Computed values

BaAgSi (P63/mmc) / DFT-PBEsol / stiffness matrix element C33: 70.11 GPa / stiffness matrix element C44: 21.71 GPa / isotropically averaged Drude plasma energy: 4.354 eV / ħω_p,ab: 5.159 eV / c-axis Drude plasma frequency: 1.912 eV / product of resistivity and electron mean free path, averaged over directions: 14.47 10⁻¹⁶ Ω m²
CdZrN2 (R-3m, #166) / DFT (LDA) / stiffness matrix element C33: 294.4 GPa / stiffness matrix element C44: 32.55 GPa / polycrystalline Poisson's ratio ν (Hill average): 0.336
ScZr2ZnN (P4/mmm, #123) / DFT-PBEsol / stiffness matrix element C33: 260.9 GPa / stiffness matrix element C44: 84.63 GPa / polycrystalline Poisson's ratio ν (Hill average): 0.232 / isotropic aggregate VP: 6.588 km/s / vt (polycrystal): 3.890 km/s / θD from the mean sound velocity: 501.5 K
PtPbBiO6 (P312, #149) / BLYP / stiffness matrix element C33: 60.45 GPa / stiffness matrix element C44: 34.93 GPa / polycrystalline Poisson's ratio ν (Hill average): 0.290 / isotropic aggregate VP: 3.679 km/s / vt (polycrystal): 2.002 km/s / θD from the mean sound velocity: 264.9 K
ordered ScGa0.5Al1.5 (R-3m, #166) / DFT-PBEsol / stiffness matrix element C33: 188.6 GPa / stiffness matrix element C44: 73.78 GPa / isotropically averaged Drude plasma energy: 3.948 eV / ħω_p,ab: 3.928 eV / c-axis Drude plasma frequency: 3.988 eV / product of resistivity and electron mean free path, averaged over directions: 14.09 10⁻¹⁶ Ω m²
IrNiGe4 (P4/mmm, #123) / DFT-PBEsol / stiffness matrix element C33: 181.4 GPa / stiffness matrix element C44: 39.13 GPa / polycrystalline Poisson's ratio ν (Hill average): 0.390 / isotropic aggregate VP: 4.444 km/s / vt (polycrystal): 1.884 km/s / θD from the mean sound velocity: 251.1 K
TaRuC (P-62m) / DFT-PBEsol / stiffness matrix element C33: 461.7 GPa / stiffness matrix element C44: 144.7 GPa / polycrystalline Poisson's ratio ν (Hill average): 0.338 / isotropic aggregate VP: 5.973 km/s / vt (polycrystal): 2.956 km/s / θD from the mean sound velocity: 437.1 K
Hf2ZrS4Te2 (P3m1, #156) / rVV10 / stiffness matrix element C33: 41.47 GPa / stiffness matrix element C44: 9.88 GPa / polycrystalline Poisson's ratio ν (Hill average): 0.247
Cu2SnSiAs4 (I-42m) / DFT-PBEsol / stiffness matrix element C33: 113.0 GPa / stiffness matrix element C44: 35.41 GPa / max. Γ phonon freq. (computed cell): 397.3 cm⁻¹ / polycrystalline Poisson's ratio ν (Hill average): 0.350 / isotropic aggregate VP: 4.467 km/s / vt (polycrystal): 2.144 km/s
Sn4S5Te3 (P3m1) / r²SCAN+D3(BJ) / stiffness matrix element C33: 28.84 GPa / stiffness matrix element C44: 8.21 GPa / polycrystalline Poisson's ratio ν (Hill average): 0.283
ordered Mg0.5Zn0.5Se (R-3m, #166) / hybrid DFT (HSE06) / stiffness matrix element C33: 135.5 GPa / stiffness matrix element C44: 29.89 GPa / polycrystalline Poisson's ratio ν (Hill average): 0.301 / isotropic aggregate VP: 4.721 km/s / vt (polycrystal): 2.519 km/s / θD from the mean sound velocity: 310.1 K
CaHfN2 (R-3m, #166) / DFT-PBEsol / stiffness matrix element C33: 365.4 GPa / stiffness matrix element C44: 124.4 GPa / polycrystalline Poisson's ratio ν (Hill average): 0.194 / isotropic aggregate VP: 6.785 km/s / vt (polycrystal): 4.179 km/s / θD from the mean sound velocity: 588.0 K
LaPtSb (P63mc) / DFT-PBEsol / stiffness matrix element C33: 94.04 GPa / stiffness matrix element C44: 45.09 GPa / polycrystalline Poisson's ratio ν (Hill average): 0.325 / isotropic aggregate VP: 3.757 km/s / vt (polycrystal): 1.914 km/s / θD from the mean sound velocity: 219.9 K
CoPb2 (I4/mcm) / DFT (LDA) / stiffness matrix element C33: 162.7 GPa / stiffness matrix element C44: 27.21 GPa / max. Γ phonon freq. (computed cell): 164.4 cm⁻¹ / polycrystalline Poisson's ratio ν (Hill average): 0.316 / isotropic aggregate VP: 3.328 km/s / vt (polycrystal): 1.725 km/s
LaY2In3 (P4/mmm, #123) / DFT-PBEsol / stiffness matrix element C33: 77.13 GPa / stiffness matrix element C44: 48.36 GPa / polycrystalline Poisson's ratio ν (Hill average): 0.314
BaRu2SiP (I4mm, #107) / DFT-PBEsol / stiffness matrix element C33: 75.28 GPa / stiffness matrix element C44: 56.08 GPa / isotropically averaged Drude plasma energy: 3.661 eV / ħω_p,ab: 3.246 eV / c-axis Drude plasma frequency: 4.374 eV / product of resistivity and electron mean free path, averaged over directions: 19.18 10⁻¹⁶ Ω m²
trigonal BaSi2 (P-3m1), at 2 GPa / DFT-PBEsol / stiffness matrix element C33: 88.23 GPa / stiffness matrix element C44: 60.31 GPa / polycrystalline Poisson's ratio ν (Hill average): 0.233 / isotropic aggregate VP: 5.253 km/s / vt (polycrystal): 3.099 km/s / θD from the mean sound velocity: 356.2 K [measured: BaSi2 (Pnma) at ambient pressure: longitudinal speed of sound = 4.1 km/s (measured sound velocity), Debye temperature = 260 K]
AgAlSe2 (P-4m2) / DFT-PBEsol / stiffness matrix element C33: 85.57 GPa / stiffness matrix element C44: 22.76 GPa / polycrystalline Poisson's ratio ν (Hill average): 0.369 / isotropic aggregate VP: 4.133 km/s / vt (polycrystal): 1.885 km/s / θD from the mean sound velocity: 219.0 K
SnPtS2Te2 (P3m1, #156) / HSE06+D3(BJ) / stiffness matrix element C33: 35.32 GPa / stiffness matrix element C44: 20.64 GPa / polycrystalline Poisson's ratio ν (Hill average): 0.335
HfNiCuSi2 (I-4m2) / hybrid DFT (HSE06) / stiffness matrix element C33: 285.2 GPa / stiffness matrix element C44: 109.1 GPa / polycrystalline Poisson's ratio ν (Hill average): 0.276 / isotropic aggregate VP: 5.830 km/s / vt (polycrystal): 3.243 km/s / θD from the mean sound velocity: 449.1 K
YGa2AlAs4 (I-42m, #121) / DFT-PBEsol / stiffness matrix element C33: 83.63 GPa / stiffness matrix element C44: 14.07 GPa / polycrystalline Poisson's ratio ν (Hill average): 0.391 / isotropic aggregate VP: 4.212 km/s / vt (polycrystal): 1.784 km/s / θD from the mean sound velocity: 204.7 K
B5N4P (I-4m2) / DFT-PBEsol / stiffness matrix element C33: 642.1 GPa / stiffness matrix element C44: 344.4 GPa / polycrystalline Poisson's ratio ν (Hill average): 0.145 / empirically estimated Vickers hardness: 43.97 GPa / isotropic aggregate VP: 14.33 km/s / vt (polycrystal): 9.236 km/s
Ru4NiAl5 (P4/mmm) / DFT-PBEsol / stiffness matrix element C33: 335.8 GPa / stiffness matrix element C44: 124.0 GPa / polycrystalline Poisson's ratio ν (Hill average): 0.277 / isotropic aggregate VP: 6.785 km/s / vt (polycrystal): 3.769 km/s / θD from the mean sound velocity: 532.6 K
TlPbGaBr6 (P3, #143) / DFT-PBEsol / stiffness matrix element C33: 5.53 GPa / stiffness matrix element C44: 5.00 GPa / polycrystalline Poisson's ratio ν (Hill average): 0.218 / isotropic aggregate VP: 1.630 km/s / vt (polycrystal): 0.979 km/s / θD from the mean sound velocity: 101.4 K